MACE-MPA-0+D3(BJ) (machine-learned potential) gives a two-dimensional crystal of SnPt2S3Se3 (Cm) (1-layer) an energy of formation of -0.3 eV/atom.
DFT-PBE predicts that TaMoS3Se (P3m1) (remark: doubtful) has a density of states within about 0.4 eV of the Fermi level of 0.343 states/eV per atom.
DFT-PBEsol predicts that GaAlS3 (C2/m) has a bulk modulus of 77 GPa.
DFT-PBE predicts that YSc2In2N5 (C2/m) has a hole mass (harmonic mean over directions) of 0.669 m_e.
DFT (LDA) predicts that LiF has a lattice constant a of 3.902 Å, a density of 2.899 g/cm³, a mean distance to the nearest neighbour of 1.951 Å and a shortest distance between two atoms of 1.951 Å. When LiF (Fm-3m) is measured, a = 4 Å and the density is 2.64 g/cm³ (cubic, 298 K).
DFT-r2SCAN gives Nb2W2Mo (I4/mmm) a lattice constant a of 3.207 Å and a lattice constant c of 16.14 Å.
DFT (LDA) gives a neutral N vacancy (site 2 of 4) in Ge3Si3N8 (Imm2) (28-atom cell, from the pure elements) a defect formation energy of 3.6 eV.
r²SCAN+D3(BJ) gives Al3InAs2Sb2 (Fmm2) (remark: doubtful: it includes the strain energy of another functional's geometry) an energy of mixing from In2AsSb and Al2AsSb in the P-4m2 structure of 2.206 meV/atom.
DFT-r2SCAN predicts that Zr at the Nb position in HfNbC2 (R-3m) (substitution level 1/7) has a substitution energy of -0.7 eV.
optB88-vdW predicts that a neutral Al-site vacancy (site 3 of 3) in Ti2Al5 (R-3m) (28-atom supercell) has a density of states within about 0.4 eV of the Fermi level of 0.682 states/eV per atom.
MACE-MPA-0+D3(BJ) (machine-learned potential) gives InAlO3 (R3c) a lowest optical phonon at the zone centre (negative if imaginary) of 140.2 cm⁻¹.
MS2 gives the InGaTe2(11-20) surface (R-3m) (8.3 Å thick) a density of states within about 0.2 eV of the Fermi level of 0.344 states/eV per atom.
DFT-PBE predicts that CrGeTe2 (P-3m1) has a density of states within about 0.2 eV of the Fermi level of 0.360 states/eV per atom, a mean Fermi velocity of 4.914 10⁵ m/s, a spin polarisation near the Fermi level of 86.46 % and a largest spin moment on one atom of 3.606 μB.
DFT-PBE gives the InN(10-10) surface (6.2 Å thick) a mean distance to the nearest neighbour of 2.087 Å, a distance between the film's outermost nuclei of 4.173 Å and a shortest distance between two atoms of 2.063 Å.
PET-MAD-S 1.6 (machine-learned potential) gives the CdZnSe2(11-20) surface (P3m1) (6.2 Å thick) a surface energy of 0.4 J/m2.
DFT-PBEsol predicts that a (100) film of MnFeB2 (about 7 Å thick (on the ordered crystal's own axes), with Os for the outermost Fe) has a work function of 5.1 eV.
DFT-PBE predicts that a neutral S vacancy (site 3 of 3) in NbWS3Se (P3m1) (24-atom cell) (remark: doubtful) has a density of states within about 0.4 eV of the Fermi level of 0.426 states/eV per atom.
SevenNet-0 (machine-learned potential) gives Sc3BIn (R-3m) a volume of 21 Å³/atom. Experimentally, Sc3BIn (Pm-3m) has a volume of 18.96 Å³/atom (diffraction).
PET-MAD-S 1.6 (machine-learned potential) predicts that a neutral Se-site vacancy (site 2 of 2) in WSeS (P-3m1) (36-atom cell, chemical potentials of the pure elements) (remark: doubtful: it includes the strain energy of another functional's geometry) has a defect formation energy of 2.7 eV.
DFT-PBEsol gives a neutral N antisite on the C site in Hf2CN (R-3m) (28-atom cell, chemical potentials of the pure elements) a defect formation energy of -1.9 eV.
DFT-PBE predicts that FeNiAl2 (Fm-3m) has a volume of 12 Å³/atom.
DFT-PBEsol predicts that the (110) surface of LiMgPtSn (F-43m) (9.1 Å film) has a mean distance to the nearest neighbour of 2.700 Å, a distance between the film's outermost nuclei of 8.850 Å and a shortest distance between two atoms of 2.587 Å.
DFT-PBE gives the (010) surface of WGeSi (Cmmm) (8.1 Å film) a surface energy of 1.7 J/m2.
DFT-PBEsol predicts that a neutral Nb vacancy (12-fold site) in Nb5Se4 (I4/m) (27-atom cell) has a mean outward shift of the defect site's first shell of neighbours of -0.011 Å and a largest shift of a host atom of 0.083 Å.